DFT results

compound	space group	case	method	result	expt.
monoclinic La2MoO6	C2/c, No. 15	-	r²SCAN	formation energy from the elements -2.97 eV atom⁻¹	-
orthorhombic KFeO2	Pna2_1, No. 33	transition: Néel	r2SCAN linear response	Weiss constant θ from linear-response Jij -1467 K; width of the magnon spectrum calculated by linear response 177 meV; spin-wave velocity vsw from linear-response theory 54.2 km s⁻¹	-
LiOH·2H2O	P1	-	r2SCAN+rVV10	calculated density 1.59 g/cc; E_compound − E_competing phases 29 meV/atom; cohesive energy (E_coh) 3.68 eV atom⁻¹	-
MgSc2S4 thiospinel	-	-	r2SCAN+rVV10	formation energy from the elements -2.07 eV atom⁻¹	-
monoclinic Cr2Fe3NiPt2	Pm, No. 6	-	r²SCAN	magnetic moment 0.30 μ_B/atom	-
monoclinic Ca2ZrI6	P2/m, No. 10	-	r2SCAN+rVV10	calculated density 4.55 g/cc; cohesive energy (E_coh) 3.62 eV atom⁻¹	-
rhombohedral Cd2ZrSnO6	R3, No. 146	-	r²SCAN	V/N 12.7 Å³ per atom	-
tetragonal SrZn5P4	I-4m2, No. 119	-	LAK	calculated density 4.52 g/cc; E_compound − E_competing phases 85 meV/atom	-
orthorhombic Li4Ag2In	Fmm2, No. 42	-	GGA-PBEsol	calculated energy gap 0.00 eV	-
rhombohedral YMnO3	R3, No. 146	-	r2SCAN+U	formation energy from the elements -2.97 eV atom⁻¹	-
trigonal Nb3SeBr7	P3m1, No. 156	-	r2SCAN+rVV10	V/N 25.8 Å³ per atom	-
tetragonal Fe2RhPd	I4/mmm, No. 139	-	r²SCAN	maximum local magnetic moment 3.37 μB; μ0M 1.67 T; absolute DOS spin polarization at EF 72 %; energy gain of the FM state over the most stable alternative spin configuration 21 meV per magnetic atom	-
orthorhombic CsVO3	Pbcm, No. 57	-	r²SCAN	V/N 19.4 Å³ per atom	volume 19.11 Å³/atom (diffraction)
SrMn2P2	P-3m1	-	r2SCAN+rVV10	V/N 20.9 Å³ per atom	-
Cs2Sn2O3	I213	-	GGA-PBE	V/N 27.4 Å³ per atom	Cs2Sn2O3 (Pnma): volume 26.63 Å³/atom (diffraction)
rhombohedral Mn3Re2O12	R-3, No. 148	-	r²SCAN	calculated direct band gap 0.83 eV	-
LaYS3	Cmcm	-	HSE	calculated direct band gap 2.04 eV	LaYS3 (P21/m): band gap 2.0 eV (at an unstated temperature)
rhombohedral KFe(CN)3	R-3m, No. 166	-	r²SCAN	magnetic moment 0.00 μ_B/atom	-
monoclinic RuOsTe4	P2/m, No. 10	-	mBJ	calculated Eg^dir − Eg (mBJ) 0.43 eV	-
trigonal SrCaMgP2	P3m1, No. 156	-	r2SCANh	formation energy from the elements -1.23 eV atom⁻¹	-
orthorhombic Cs2TiS3	Cmcm, No. 63	-	r2SCAN+rVV10	formation energy from the elements -1.66 eV atom⁻¹	-
rhombohedral Lu3Ir7B2	R-3m, No. 166	-	GGA-PBE	magnetic moment 0.00 μ_B/atom	-
tetragonal NiCoFeO4	P4_122, No. 91	-	r2SCAN+U	formation energy from the elements -1.37 eV atom⁻¹	-
trigonal Li2Y2CdTe5	P3m1, No. 156	-	HSE	V/N 31.2 Å³ per atom	-